DFT results

| compound | symmetry | case | functional | remark | result | experimental value |
|---|---|---|---|---|---|---|
| Mn4Co8SnPb3 | Pm-3m | +1.6% [001] uniaxial strain, lateral dimensions fixed | MACE-MPA-0 (machine-learned potential) | - | energy difference ΔE with respect to the unstrained lattice 2.235 meV atom⁻¹; σ (uniaxial, tension positive) 3.091 GPa | - |
| CuMoO4-III | - | - | DFT-PBEsol | not the ground state | a 4.700 Å; lattice parameter b 4.844 Å; c lattice constant 5.870 Å; ρ 5.630 g/cc; average nearest-neighbour interatomic distance 1.834 Å | a = 4.737, b = 4.872, c = 5.864 Å (crystal structure determination, on the paper's own axes) |
| BaCuTiH6 | F-43m | - | DFT-PBEsol | - | a 7.552 Å; ρ 3.929 g/cc; average nearest-neighbour interatomic distance 1.940 Å; minimum first-shell distance around H 1.836 Å; largest H–ligand distance in the first coordination shell 1.940 Å | - |
| Cu2Al5 | I4/mmm | -2.25% biaxial strain parallel to (100) | DFT-r2SCAN | - | computed Eg 0.00 eV | - |
| tetragonal copper nitroprusside (FeCuC5N6O) | - | +1.6% biaxial strain parallel to (110) | PBEsol+DMFT | - | maximum long-time d-shell magnetic moment in the paramagnetic phase 0.756 μB; maximum equal-time d-shell moment 1.524 μB | - |
| Cd2Be4Se3Te3 | P3m1 | +1.6% biaxial strain parallel to (0001) | GAM | - | computed Eg 0.61 eV | - |
| TiFe2Ga | Fm-3m | +1.5% biaxial strain parallel to (001) | AM05 | doubtful: the cells may differ in a second way, such as a distortion that only some of them made, so their differences needn't come from the stated change | density of states within about 0.2 eV of the Fermi energy 0.955 states/eV per atom | - |
| beta-SnSe | - | -1.5% biaxial strain parallel to (001) | rVV10 | - | computed direct gap Eg,dir 0.374 eV | unstrained SnSe (Pnma): smallest direct gap 1.3 eV |
| BaAl2V2O8 | P-3 | - | revPBE0 | - | net spin moment 0.15 μ_B/atom | - |
| WMn2Zn | P4/mmm | - | DFT-HSE06 | - | density of states within about 0.2 eV of the Fermi energy 0.408 states/eV per atom; spin polarization near EF 35.34 %; maximum local spin moment 3.914 μB | - |
| In4N3P | Cm | +0.8% biaxial strain in the (001) plane | N12 | - | computed Eg 0.00 eV | - |
| Ru2NiSnSi2 | P4/mmm | - | DFT-PBEsol | - | E_f -0.40 eV atom⁻¹ | - |
| orthorhombic GeS | Pnma | +3.6% shear strain between [100] and [010] | vdW-DF2 | - | energy difference ΔE with respect to the unstrained lattice 0.620 meV atom⁻¹; shear stress τ 0.225 GPa | - |
| AgNi8CuSn2 | P3m1 | - | DFT-HSE06 | - | E_f 0.08 eV atom⁻¹ | - |
| Pb2SnSiSb4 | I-4 | 1.5 GPa | TM | - | computed Eg 0.00 eV | - |
| Ta3CoAu2Zn6 | Cmmm | - | PBEsol+SOC | not the ground state | net spin moment 0.10 μ_B/atom | - |
| monoclinic Ba2BiTaO6 | - | +2% [100] uniaxial strain, lateral dimensions fixed | DFT-HSE06 | - | computed direct gap Eg,dir 3.619 eV | Ba2BiTaO6 (R-3): band gap 3.2 eV (film, 40 nm, optical absorption) |
| Co3GeTe4 | I-42m | - | DFT-PBEsol | - | E_f 0.15 eV atom⁻¹ | - |
| rock-salt SrO | - | +1% biaxial strain parallel to (110) | DFT-HSE06 | - | V/N 17.5 A^3/atom | unstrained SrO (Fm-3m): volume 17.18 Å³/atom (diffraction) |
| Fe3CoNi8 | Cmmm | +1.5% biaxial strain in the (001) plane | DFT-HSE06 | - | computed Eg 0.00 eV | - |
| A15 Zr3Au | - | - | DFT-PBEsol | - | V/N 20.2 A^3/atom | volume 20.64 Å³/atom (diffraction) |
| Ti4MoIr3 | I4/mmm | cell parameters taken from Hf4MoIr3 | DFT-PBEsol | - | B0 111 GPa | - |
| C14H14N4O6 | P-1 | +3% uniaxial strain along [100], other dimensions held | rVV10 | without LO-TO splitting | ω_max(Γ) 3317 cm^-1 | - |
| AgCu4In3 | P3m1 | - | SCAN+rVV10 | doubtful | density of states within about 0.2 eV of the Fermi energy 0.311 states/eV per atom | - |